Q: What does rVV10 give for HfZr2S2Te3Se (space group Cm)?
A: The volume is 28.5 Å³/atom.

Task: estimate the r2SCAN+SOC result for MgSc3Au2 (space group P4/mmm).
Answer: volume 20.5 Å³/atom

Q: What does DFT-HSE06 give for YGa2AlN4 (space group Pmm2)?
A: The volume is 12.5 Å³/atom.

Q: What does DFT-r2SCAN give for RuAgO4 (space group P-1)?
A: The volume is 12.4 Å³/atom.

Task: estimate the MACE-MPA-0 (machine-learned potential) result for Ca2Ag (space group I4/mmm).
Answer: volume 31.4 Å³/atom

Task: estimate the DFT-r2SCAN result for Nb2Mo5W (space group Immm).
Answer: volume 16.2 Å³/atom

Task: estimate the r2SCAN+D3(BJ) result for MgCdSTe (space group P4/mmm).
Answer: volume 23.1 Å³/atom

Q: What does DFT-r2SCAN give for CsH2N (space group P21/m)?
A: The volume is 17.8 Å³/atom.

Q: What does PET-OMat-S (machine-learned potential) give for Ti5GeSb2 (space group I4/mcm)?
A: The volume is 17.7 Å³/atom.

Task: estimate the DFT-PBEsol result for Zr2W2C3 (space group R-3m).
Answer: volume 12.4 Å³/atom

Task: estimate the HSE03 result for Nb5Pt (space group P-1).
Answer: volume 17.3 Å³/atom

Q: What does DFT-PBEsol give for Sc4SiGeS2 (space group P2/m)?
A: The volume is 18.5 Å³/atom.

Q: What does DFT-PBEsol give for Nb2O2F3 (space group C2/c)?
A: The volume is 12.8 Å³/atom.
Experiment gives it a volume of 12.79 Å³/atom (296 K, diffraction).

Q: What does DFT-PBEsol give for La6Ru6Zn2Cd (space group Immm)?
A: The volume is 21.2 Å³/atom.

Task: estimate the DFT-r2SCAN result for AgZn2GaO4 (space group I222).
Answer: volume 12.7 Å³/atom

Task: estimate the PET-MAD-S 1.6 (machine-learned potential) result for AuSbS2 (space group P-1).
Answer: volume 27.3 Å³/atom